Within DFT (PBE), WO3 (tungsten(VI) oxide) in Pbcm is found to have a formation energy of -2.13 eV per atom. Measurements on WO3 (yellow, P21/c) find a formation enthalpy of -840 kJ/mol (298 K).
Within SevenNet-l3i5 (machine-learned potential), HfV2MoN4 in P2/m (-2.4% biaxial strain in the (001) plane) is found to have an energy relative to the unstrained cell of 18.79 meV/atom and a mean in-plane stress, positive in tension of -14.16 GPa.
CuInSSe in Pmm2 (-2.25% uniaxial strain along [100]) was studied in DFT (PBEsol) (remark: without LO-TO splitting), where its highest zone-center phonon equals 290 cm⁻¹.
Within PBE+D3(BJ), InGaS2 in P63mc (on the lattice of InGaSe2) is found to have a mean distance to the nearest neighbour of 2.494 Å and a mean distance from the S site to its 3 nearest neighbours of 2.494 Å.
cubic cadmium selenide in F-43m was studied in TPSS, where its volume equals 29.8 Å³ per atom. Experiment gives CdSe (P63mc) a volume of 28.05 Å³/atom (diffraction).
hexagonal gallium(II) sulfide was studied in PBE+D3(BJ), where its shear modulus (Hill average) equals 21.39 GPa, its Young's modulus (Hill average) equals 53.35 GPa, its elastic constant C11 equals 109.9 GPa, its elastic constant C12 equals 29.64 GPa and its elastic constant C13 equals 10.73 GPa. As measured, it has a C11 of 122 GPa (Brillouin scattering by Polian et al.), a C12 of 33.2 GPa (β, single crystal, Brillouin scattering) and a C13 of 14.3 GPa (single crystal).
Within DFT (PBEsol), ErNbO2 in R-3m is found to have a formation energy of -2.32 eV per atom.
A 2D form of TiSnSe4 (+1.5% biaxial strain in its plane) was studied in DFT (PBE) (remark: doubtful), where its density of states within about 0.2 eV of the Fermi level equals 0.236 states/eV per atom.
Pb2ZrSnO6 in Pmm2 (+3.6% biaxial strain in the (010) plane) was studied in DFT (PBEsol), where its volume equals 14.8 Å³ per atom.
Within optB88-vdW, Ge2SiN4 in Cc (+1.12% shear strain between [010] and [001]) is found to have an electron effective mass of 0.31 electron masses.
Within PET-MAD-S 1.6 (machine-learned potential), a 2D form of Mo3S5Te (+0.5% biaxial strain in its plane) is found to have an energy relative to the unstrained cell of 0.704 meV/atom and a mean in-plane stress, positive in tension of 0.718 N/m.
Within DFT-LDA, Mg2Zn2SeTe3 in Fmm2 (-1% uniaxial strain along [100]) is found to have a volume of 28.3 Å³ per atom.
BaLu2Zr in P-6m2 was studied in DFT (PBEsol), where its density of states within about 0.2 eV of the Fermi level equals 1.189 states/eV per atom and its mean Fermi velocity equals 2.563 10⁵ m/s.
A 2D form of GeBiSbTe4 (-0.5% biaxial strain in its plane) was studied in HSE06@PBE (remark: doubtful), where its ionization energy equals 5.22 eV.
PdAg2Cu3Sn2 in Pm (-1.6% uniaxial strain along [100]) was studied in DFT-LDA (remark: doubtful), where its energy relative to the unstrained cell equals 1.025 meV/atom.
Within PET-OMat-S (machine-learned potential), Ru2GeSi in P2_1/m is found to have a lowest optical phonon at the zone centre (negative if imaginary) of 111.1 cm⁻¹.